Computed values

tetragonal VNbC₂ in P4/mmm, tetragonal / r²SCAN / density: 6.814 g/cm³ / mean distance to the nearest neighbour: 2.165 Å
trigonal VSe₂ in P3̄m1, trigonal / HSE06 (remark: not the ground state; doubtful) / net moment: 0.37 μB per atom
4H-SiC, -0.75% (0001) biaxial strain / r²SCAN / volume: 10.3 Å³ per atom [expt.: unstrained SiC (R3m): volume = 10.33 Å³/atom (diffraction)]
monoclinic ordered In₀.₂₅Ga₀.₇₅As in Cm, monoclinic, 46% unlike-species pairs, Cm ordering / PBEsol / density: 5.346 g/cm³ / mean distance to the nearest neighbour: 2.481 Å / lattice constant a: 13.44 Å / lattice constant b: 8.157 Å / lattice constant c: 9.748 Å / β of the conventional cell: 133.5 °
beta-NaFeO2-type ZnGeN₂, +3% (001) biaxial strain / revPBE / mean electron mass: 0.16 electron masses
HfSeTe in P3m1 / r²SCAN / density of states within about 0.4 eV of the Fermi level: 0.152 states/eV per atom
orthorhombic TiRuSi in Pnma, orthorhombic / PET-OMat-S (machine-learned potential) / volume: 14.6 Å³ per atom [expt.: TiRuSi (Ima2): volume = 14.16 Å³/atom (diffraction)]
orthorhombic Ag₂Cu₂In₃Sn in Pmm2, orthorhombic / PET-OMat-S (machine-learned potential) / volume: 20.3 Å³ per atom
BaSrZrTiO6 in Pmmm, at 6 GPa / PBE / volume: 13.3 Å³ per atom
beta-Si₃N₄, P = 5 GPa / PBEsol (remark: without LO-TO splitting) / top optical phonon: 1067 cm⁻¹ [expt.: Si3N4 (beta, P63/m) at ambient pressure: highest zone-centre phonon = 1045 cm⁻¹ (ceramic, 300 K, micro-Raman)]
trigonal NbMoSe₃Te in P3m1, trigonal / PBE / density of states within about 0.2 eV of the Fermi level: 0.655 states/eV per atom
ZrBr2, sheet / WC (remark: doubtful) / mean electron mass: 0.65 electron masses
trigonal ordered GaP₀.₅Sb₀.₅ in P3m1, trigonal / PBEsol (remark: doubtful) / density of states within about 0.2 eV of the Fermi level: 0.053 states/eV per atom
AuCuSn2 in Imm2, -3% biaxial strain in the (100) plane / PBE / energy relative to the unstrained cell: 14.43 meV/atom / mean in-plane stress, positive in tension: -3.602 GPa
rhombohedral PbCdSeTe in R3m, rhombohedral / PET-MAD-S 1.6 (machine-learned potential) / volume: 28.7 Å³ per atom
zinc-blende Si₀.₅Ge₀.₅, -2.25% (001) biaxial strain / PBEsol / lowest optical phonon at the zone centre (negative if imaginary): 419.2 cm⁻¹
rhombohedral CdGeO₃ in R3̄c, rhombohedral, +1% (0001) biaxial strain / PBEsol (remark: doubtful) / mean electronic relative permittivity: 5.355 / long-wavelength refractive index (mean over directions): 2.314
MnAuZn2 in P4/mmm / LDA (VWN) / density of states within about 0.2 eV of the Fermi level: 0.463 states/eV per atom / mean Fermi velocity: 5.275 10⁵ m/s / spin polarisation near the Fermi level: -36.36 % / largest spin moment on one atom: 2.666 μB
orthorhombic ordered Cd₀.₂₅Zn₀.₇₅O in Amm2, orthorhombic / PBE (remark: without LO-TO splitting) / top optical phonon: 513 cm⁻¹
ZnPdO2 in Pmna, -2% biaxial strain in the (010) plane / PBE / mean electron mass: 0.53 electron masses
rhombohedral LiW₆Se₈ in R3̄, rhombohedral / vdW-DF-cx / energy of formation: -0.38 eV per atom
HfZr2Ti2N5 in R-3m / PBEsol / volume: 10.7 Å³ per atom
monoclinic Sn₂CGe in Pm, monoclinic, P = 3 GPa / PBEsol / longest distance from Ge to its first shell of neighbours: 2.155 Å / change in volume: -4.049 %
hexagonal AuGaSeTe in P6̄m2, hexagonal / LDA / calculated band gap: 0.00 eV
stage-1 RbC₈ / RPBE / energy of formation: -0.13 eV per atom [expt.: formation enthalpy = -48.5 kJ/mol (from graphite and excess metal)]
orthorhombic GeTiO₄ in Cmmm, orthorhombic / HSE06 / calculated smallest direct gap: 2.760 eV
orthorhombic Ag₃In₃Au₂ in Pmm2, orthorhombic, P = 4 GPa / WC / density of states within about 0.2 eV of the Fermi level: 0.248 states/eV per atom
Pb2Rh in I4/mcm / r²SCAN / density of states within about 0.2 eV of the Fermi level: 0.505 states/eV per atom
tetragonal CsRbFCl in P4mm, tetragonal, +1.5% [110] uniaxial strain, lateral dimensions fixed / PBE / mean distance to the nearest neighbour: 2.946 Å / shortest distance from Rb to its first shell of neighbours: 2.698 Å / longest distance from Rb to its first shell of neighbours: 2.698 Å
cubic ordered Mg₀.₂₅Zn₀.₇₅O in P4̄3m, cubic, uniaxial [001] strain of +3% / HSE06 / calculated band gap: 2.88 eV [expt.: Mg0.25Zn0.75O (alloy, wurtzite, P63mc): band gap = 3.8 eV (film, 300 K, optical absorption)]
orthorhombic Nb₈Co₃Zn in C222, orthorhombic / PBE / volume: 16.1 Å³ per atom
orthorhombic Sc₂O₃ in Pna2₁, orthorhombic / PBEsol / volume: 12.2 Å³ per atom [expt.: Sc2O3 (Ia-3): volume = 11.89 Å³/atom (296 K, diffraction)]